Computed values

1. Nb₅ZrN₆ (R32, No. 155), (10-10) in-plane biaxial strain of +4.5%, no out-of-plane cell relaxation: PBE (remark: doubtful: the average over energy may be far from the value at the Fermi level itself, and can even change the other way) electronic DOS in a window of about ±0.4 eV centered on the Fermi energy 0.316 states/eV per atom
2. ordered Ge₀.₇₅Si₀.₂₅ (P-4m2, No. 115): GFN1-xTB (tight binding) K0 73 GPa
3. ZrGe₃Si₂N₈ (C2, No. 5), +3% (001) biaxial strain: PBEsol lattice parameter along the a axis 9.955 Å, lattice constant b 6.887 Å, unit cell dimension c 6.657 Å, density 4.845 g/cm^3, mean nearest-neighbour distance 1.800 Å, shortest Zr–neighbor distance in the first coordination shell 2.027 Å
4. ordered Ge₀.₂Si₀.₈C (Cm, No. 8), +3% (100) biaxial strain: r²SCAN electronic DOS in a window of about ±0.2 eV centered on the Fermi energy 0.075 states/eV per atom, mean in-plane stress σ∥ (positive = tensile) 9.598 GPa
5. Zn₅Mg₃S₇Se (P3m1, No. 156): PET-OMat-S (machine-learned potential) lowest zone-centre optic mode frequency (negative when imaginary) 26.25 cm⁻¹
6. Li2TaAsO6 (R-3): MACE-MPA-0 (machine-learned potential) (remark: without LO-TO splitting) highest Γ-point phonon frequency 827 cm⁻¹
7. ordered Cd₀.₂₅Zn₀.₇₅O (Cm, No. 8), +2% (100) biaxial strain: MACE-MPA-0 (machine-learned potential) cell volume per atom 13.7 A^3/atom
8. AgCsO (I4/mmm, No. 139), +0.75% axial strain in the [100] direction: PBEsol cell volume per atom 26.4 A^3/atom [expt.: unstrained AgCsO (I4/mmm): volume = 26.96 Å³/atom (diffraction)]
9. PbLa₂GeO₆ (P4/mmm, No. 123): r²SCAN (remark: doubtful: it includes the strain energy of another functional's geometry) E_f -2.06 eV per atom
10. SiC (Pmm2, No. 25), +1.2% (010) biaxial strain: r²SCAN maximum first-shell C–neighbour separation r_max 1.904 Å, out-of-plane strain ε⊥ for the (010) orientation -0.623 %
11. ScLi₆K (R-3m, No. 166): PET-OMat-S (machine-learned potential) E_f 0.18 eV per atom
12. VSi (Amm2, No. 38): PBE density 4.936 g/cm^3, mean nearest-neighbour distance 2.537 Å, lattice parameter along the a axis 3.891 Å, lattice constant b 2.996 Å, unit cell dimension c 4.562 Å, smallest separation between any vanadium atom and another atom 2.537 Å
13. TiZrBa₂O₆ (Fm-3m, No. 225): PBE0 calculated E_gap 4.50 eV [expt.: TiZrBa2O6 (alloy, Pm-3m): band gap = 3.3 eV (diffuse reflectance)]
14. V₂BaSb₂O₇ (R32, No. 155): PBE+U magnetic moment 0.00 μB/atom
15. VHfZrNbO8 (I-4): r²SCAN maximum local spin moment 1.491 μB
16. ordered Mg₀.₂₅Zn₀.₇₅O (Cc, No. 9), -1% (001) biaxial strain: PET-OMat-S (machine-learned potential) strain energy 1.455 meV atom⁻¹, mean in-plane stress σ∥ (positive = tensile) -1.831 GPa
17. Zr2Fe3Ga (P63/mmc): r²SCAN electronic DOS in a window of about ±0.4 eV centered on the Fermi energy 0.631 states/eV per atom, spin polarization near the Fermi level -11.38 %, maximum local spin moment 1.995 μB
18. NbBiO₄ (Cmmm, No. 65): PBEsol E_f -2.07 eV per atom
19. ordered MoS₁.₅Se₀.₅ (P3m1, No. 156), +1.5% axial strain in the [1-100] direction: MACE-MPA-0+D3(BJ) (machine-learned potential) (remark: without LO-TO splitting) highest Γ-point phonon frequency 473 cm⁻¹
20. Ni₂CoPt (R3m, No. 160): PET-OMat-S (machine-learned potential) cell volume per atom 12.3 A^3/atom
21. CuSe2 (Pnnm): PBEsol cell volume per atom 18.9 A^3/atom [expt.: volume = 20.40 Å³/atom (diffraction)]
22. Co₇GeSi (P3m1, No. 156), at p = 3 GPa: PET-OMat-S (machine-learned potential) cell volume per atom 11.0 A^3/atom
23. Mg10CdPb (P-62m): PET-OMat-S (machine-learned potential) cell volume per atom 23.1 A^3/atom
24. beta-CuBr: PBEsol calculated E_gap 0.45 eV [expt.: CuBr (F-43m): band gap = 3.08 eV]
25. TiSe₂, 2D sheet: PBEsol electronic DOS in a window of about ±0.2 eV centered on the Fermi energy 0.309 states/eV per atom, average in-plane Young's modulus Y2D 61.25 N/m
26. ordered CuTe₀.₅Se₀.₅ (P-6m2, No. 187): PBE lattice parameter along the a axis 4.053 Å, unit cell dimension c 5.368 Å, density 7.257 g/cm^3, mean nearest-neighbour distance 2.645 Å
27. L12 FeNi₃: r²SCAN magnetic moment 1.31 μB/atom [expt.: saturation moment per atom = 1.2 μB (Cu3Au type, ordered, approximate)]
28. Sn₂F₃I (Cmcm, No. 63), -0.5% axial strain in the [100] direction: PET-MAD-S 1.6 (machine-learned potential) cell volume per atom 22.9 A^3/atom [expt.: unstrained Sn2F3I (Cmcm): volume = 22.97 Å³/atom (diffraction)]
29. CuIr (R-3m, No. 166), CuPt-type starting geometry: PBEsol electronic DOS in a window of about ±0.2 eV centered on the Fermi energy 1.169 states/eV per atom, average band velocity magnitude at EF 3.655 10⁵ m/s
30. TiO₂ (Pca2₁, No. 29), at p = 7.5 GPa: LDA enthalpy difference with respect to the P21/c structure 33.39 meV atom⁻¹
31. ordered RuGe₀.₂₅Si₀.₇₅ (R3, No. 146), +2% (0001) biaxial strain: HSE06@PBE (remark: doubtful: the step to a band edge, which was taken from another method's bands, may not hold here) calculated direct gap Eg,dir 0.347 eV
32. Ga₂Ni₉Nb (P4/mmm, No. 123), -1% (001) biaxial strain: PBEsol out-of-plane strain ε⊥ for the (001) orientation 1.245 %